At the PBEsol level, Ba2CuB6O12 [R-3] shows a volume of 11.2 Å³ per atom.
Experimentally, ZnS (P63mc) has a volume of 19.81 Å³/atom (diffraction). At the Stillinger-Weber (force field) level, trigonal zinc sulfide [P3m1, #156] shows a volume of 19.8 Å³ per atom.
According to Stillinger-Weber (force field), monoclinic ordered Zn₀.₂₅Hg₀.₇₅Te [Cm, #8] has a volume of 32.3 Å³ per atom.
According to PBE+D3(BJ), trigonal WSTe [P3̄m1, #164] has a volume of 20.6 Å³ per atom.
As measured, unstrained Te2P2O9 (Cc) has a volume of 13.21 Å³/atom (298 K, diffraction). According to PET-OMat-S (machine-learned potential), Te2P2O9 [Cc] (+1% uniaxial strain along [100]) has a volume of 14.0 Å³ per atom.
At the PBE level, HfZrO4 [P21/c] shows a volume of 12.7 Å³ per atom.
At the PBE level, orthorhombic TaW₂Ti [Pmmm, #47] shows a volume of 16.6 Å³ per atom.
When Nb3Sb (Pm-3n) is measured, the volume is 18.19 Å³/atom (diffraction). According to PET-OMat-S (machine-learned potential), cubic Nb₃Sb [Pm3̄n, #223] has a volume of 18.8 Å³ per atom.
At the PBE level, tetragonal BaPd₂P₂ [I4/mmm, #139] (initial structure: I4/mmm) shows a volume of 19.4 Å³ per atom.
At the PBE level, trigonal Hf₅NbC₂N₄ [P3̄m1, #164] shows a volume of 11.9 Å³ per atom.
According to rev-vdW-DF2, orthorhombic LaCoO₂S [Pmm2, #25] has a volume of 14.8 Å³ per atom.
At the PBE level, K2ZnZrO4 [F-43m] (at 1.5 GPa) shows a volume of 21.9 Å³ per atom.
At the MACE-MPA-0 (machine-learned potential) level, rhombohedral InAlO₃ [R3c, #161] shows a volume of 10.6 Å³ per atom.
According to optB88-vdW, monoclinic SnWSe₄ [P2/m, #10] has a volume of 25.2 Å³ per atom.
According to GFN1-xTB (tight binding), monoclinic molybdenum sulfide selenide [C2/m, #12] (remark: doubtful: it relaxed to a cell whose proportions differ from the given one's by over 8%) has a volume of 19.0 Å³ per atom.
According to PBEsol, orthorhombic PbSrZr₂O₆ [Cmmm, #65] has a volume of 13.8 Å³ per atom.
At the MACE-MPA-0 (machine-learned potential) level, HgZnSSe [P3m1] (-1.2% biaxial strain in the (10-10) plane) shows a volume of 25.0 Å³ per atom.
According to LDA, orthorhombic aluminum niobate [Cmmm, #65] (ε_[001] = +2%, uniaxial) has a volume of 10.2 Å³ per atom.
According to PBEsol, GeSi2N4 [Pm] (-2.4% biaxial strain in the (001) plane) has a volume of 10.8 Å³ per atom.
At the LDA level, tetragonal TiSiC₂ [P4̄m2, #115] shows a volume of 11.4 Å³ per atom.
At the PET-OMat-S (machine-learned potential) level, trigonal YGaP₂ [P3m1, #156] shows a volume of 26.0 Å³ per atom.
At the PBEsol level, orthorhombic Ru₂NiSi₆ [Immm, #71] shows a volume of 14.0 Å³ per atom.
According to PBEsol, tetragonal Na₂La₂Zr₃O₁₀ [I4/mmm, #139] has a volume of 14.4 Å³ per atom.
At the PET-OMat-S (machine-learned potential) level, rhombohedral ordered In₀.₂Ga₀.₆Al₀.₂As [R3m, #160] shows a volume of 24.9 Å³ per atom.